PBEsol run on orthorhombic Ti₃WSi₄ [Pmm2] finished: volume = 14 Å³ per atom
PBEsol run on monoclinic PbS₂O₅ [P2₁/c] finished: volume = 15 Å³ per atom
SevenNet-l3i5 (machine-learned potential) run on monoclinic CrFeSi₂ [P2₁] finished: volume = 12 Å³ per atom
PBEsol run on KBe2BO3F2 [R32], +1.6% uniaxial strain along [11-20] finished: volume = 12 Å³ per atom; vs measured: unstrained KBe2BO3F2 (R32): volume = 11.78 Å³/atom (diffraction)